Crystal	Space group	Case	Functional	Remark	Result	experiment
Fe2PBr	R-3m	-	WC	-	mean magnitude of the group velocity on the Fermi surface 1.471 10⁵ m/s; max. atomic spin moment ms 0.997 μB	-
SiGe	P63/mmc	-	revPBE	-	mean magnitude of the group velocity on the Fermi surface 11.68 10⁵ m/s	-
HfNbN2	P-6m2, hexagonal	-	SCAN	doubtful	mean magnitude of the group velocity on the Fermi surface 4.657 10⁵ m/s	-
B2 CuPd	Pm-3m	+2% biaxial strain in the (001) plane, other dimensions held	AM05	-	mean magnitude of the group velocity on the Fermi surface 3.854 10⁵ m/s; strain-induced change in total energy 11.67 meV atom⁻¹; mean in-plane stress σ∥ (positive = tensile) 6.390 GPa	-
AgInSe2	R3m	-	PBEsol	doubtful	mean magnitude of the group velocity on the Fermi surface 2.935 10⁵ m/s	-
Co2RuSi	Fm-3m, cubic	-	LDA	doubtful	mean magnitude of the group velocity on the Fermi surface 1.705 10⁵ m/s; degree of spin polarisation around EF -57.26 %	-
ordered Zn0.5Mg0.5	P4/mmm, tetragonal	-	PBE	doubtful	mean magnitude of the group velocity on the Fermi surface 11.85 10⁵ m/s	-
ZrCrN2	P-6m2, hexagonal	-	SCAN	-	mean magnitude of the group velocity on the Fermi surface 1.742 10⁵ m/s	-
HfN (hafnium nitride)	P63/mmc, hexagonal	-	LDA (VWN)	doubtful	mean magnitude of the group velocity on the Fermi surface 5.015 10⁵ m/s	-
rock-salt cadmium selenide	-	-	LDA	-	mean magnitude of the group velocity on the Fermi surface 4.565 10⁵ m/s; Voigt–Reuss–Hill shear modulus 36.21 GPa; VRH Young's modulus 95.51 GPa; relative energy E_rel (reference: P3221 structure) 2.14 meV atom⁻¹	CdSe (P63mc): shear modulus = 15.29 GPa (polycrystal, 295 K, from pulse-echo speeds of sound), Young's modulus = 42 GPa
ZnIn	C2/m, monoclinic	-	PBE	doubtful	mean magnitude of the group velocity on the Fermi surface 13.12 10⁵ m/s	-
B32 LiIn	-	-	LDA	-	mean magnitude of the group velocity on the Fermi surface 5.930 10⁵ m/s	-
L12 Au3Ni	Pm-3m	-	PBE	-	mean magnitude of the group velocity on the Fermi surface 4.445 10⁵ m/s; Voigt–Reuss–Hill shear modulus 26.04 GPa; VRH Young's modulus 74.05 GPa; elastic tensor component C11 170.3 GPa; elastic tensor component C12 151.2 GPa; elastic tensor component C44 49.58 GPa	-
In2AsN	P-4m2, tetragonal	-	PBEsol	-	mean magnitude of the group velocity on the Fermi surface 2.922 10⁵ m/s	-
NiAs-type molybdenum mononitride	P63/mmc, hexagonal	-	LDA	doubtful	mean magnitude of the group velocity on the Fermi surface 3.824 10⁵ m/s; VRH Young's modulus 372.5 GPa; elastic tensor component C11 609.5 GPa; elastic tensor component C13 268.4 GPa; elastic tensor component C33 636.8 GPa; polycrystalline Poisson's ratio ν (Hill average) 0.340	-
SnCdS2	P4/mmm, tetragonal	-	WC	doubtful	mean magnitude of the group velocity on the Fermi surface 6.609 10⁵ m/s	-
WMoN2	Pmm2	-1% uniaxial strain along [100]	revTPSS	-	mean magnitude of the group velocity on the Fermi surface 5.414 10⁵ m/s	-
Li2InSb	P4/mmm, tetragonal	+1.6% equibiaxial strain in (001)	PBEsol	doubtful	mean magnitude of the group velocity on the Fermi surface 9.562 10⁵ m/s	-
PbTiCSn	Pmm2, orthorhombic	-	r2SCAN	doubtful	mean magnitude of the group velocity on the Fermi surface 4.281 10⁵ m/s	-
AgGaSn	I4mm, tetragonal	+2% biaxial (001) strain at constant perpendicular cell length	LDA	doubtful	mean magnitude of the group velocity on the Fermi surface 10.25 10⁵ m/s	-
Sn2NTe	Pmm2, orthorhombic	-	PBE	doubtful	mean magnitude of the group velocity on the Fermi surface 6.977 10⁵ m/s	-
MnTe	P63/mmc	at 6 GPa	rSCAN	-	mean magnitude of the group velocity on the Fermi surface 3.756 10⁵ m/s; max. atomic spin moment ms 3.670 μB	MnTe (NiAs type, P63/mmc) at ambient pressure: ordered moment = 5 μB (for Mn)
simple cubic germanium	-	-	PBE	doubtful	mean magnitude of the group velocity on the Fermi surface 13.93 10⁵ m/s	-
BaGd	Pm-3m, cubic	-2% equibiaxial strain in (001)	LDA	-	mean magnitude of the group velocity on the Fermi surface 1.355 10⁵ m/s; max. atomic spin moment ms 6.853 μB; strain-induced change in total energy -2.300 meV atom⁻¹; mean in-plane stress σ∥ (positive = tensile) 0.570 GPa	-
FeCo	Pm-3m, cubic	constrained to the FePd lattice	PBE	-	mean magnitude of the group velocity on the Fermi surface 4.643 10⁵ m/s; max. atomic spin moment ms 2.968 μB	unstrained FeCo (Pm-3m): ordered moment = 2.9 μB (for Fe)
HgSb3	I4/mmm, tetragonal	-	PBE	-	mean magnitude of the group velocity on the Fermi surface 9.975 10⁵ m/s	-
face-centered cubic silver	-	-	AM05	-	mean magnitude of the group velocity on the Fermi surface 14.12 10⁵ m/s	-
GdPd3	Pm-3m	-	PBEsol	-	mean magnitude of the group velocity on the Fermi surface 4.672 10⁵ m/s; max. atomic spin moment ms 6.805 μB	-
GaAlNAs	R3m, rhombohedral	constrained to the GaAlNSb lattice	rev-vdW-DF2	doubtful	mean magnitude of the group velocity on the Fermi surface 7.954 10⁵ m/s	-
PtTiSi	F-43m, cubic	-	optB88-vdW	-	mean magnitude of the group velocity on the Fermi surface 1.879 10⁵ m/s; max. atomic spin moment ms 0.193 μB	-
HgZn2Sn	F-43m, cubic	under 4 GPa pressure	PBE+D3(BJ)	-	mean magnitude of the group velocity on the Fermi surface 11.81 10⁵ m/s	-
NiCu2	I4/mmm, tetragonal	-	PBE	-	mean magnitude of the group velocity on the Fermi surface 4.453 10⁵ m/s	-